Calculated properties

## WC-type tantalum arsenide
DFT-LDA results
density of states within about 0.2 eV of the Fermi level: 0.145 states/eV per atom

## body-centered cubic lanthanum
GGA-PBE results
density: 6.080 g/cm³
mean distance to the nearest neighbour: 3.666 Å
lattice constant a: 4.233 Å
mean distance from the La site to its 8 nearest neighbours: 3.666 Å
expt.: density 5.98 g/cm³ (bcc, high-temperature phase), a = 4.26 Å (γ, bcc, above 865 C)

## monoclinic ordered In0.25Al0.75P (space group Pm), at p = 0.5 GPa
GLLB-SC results
hole mass (harmonic mean over directions): 0.435 m_e

## tetragonal HfWO4 (space group P4/mmm)
GGA-PBEsol results
volume: 10.2 Å³/atom

## monoclinic Sn6SSe3Te2 (space group C2/m), under biaxial strain of +1.2% in the (001) plane
r2SCAN meta-GGA results
lattice constant a: 19.08 Å
lattice constant b: 4.370 Å
lattice constant c: 8.583 Å
density: 5.922 g/cm³
mean distance to the nearest neighbour: 2.999 Å
shortest distance from Te to its first shell of neighbours: 3.083 Å

## anatase-type tin dioxide
GGA-PBEsol results
computed smallest direct gap: 1.540 eV
expt.: SnO2 (tetragonal, P42/mnm): band gap 3.54 eV (300 K)

## trigonal SiC (silicon carbide) (space group P3m1), under biaxial strain of +1.5% in the (10-10) plane
GGA-PBE results
volume: 10.8 Å³/atom
expt.: unstrained SiC (51-layer polytype, R3m): volume 10.34 Å³/atom (diffraction)

## cubic MgZnSc4O8 (space group F-43m), under uniaxial strain of -2.4% in the [001] direction
GGA-PBEsol results
mean electron effective mass: 0.57 m_e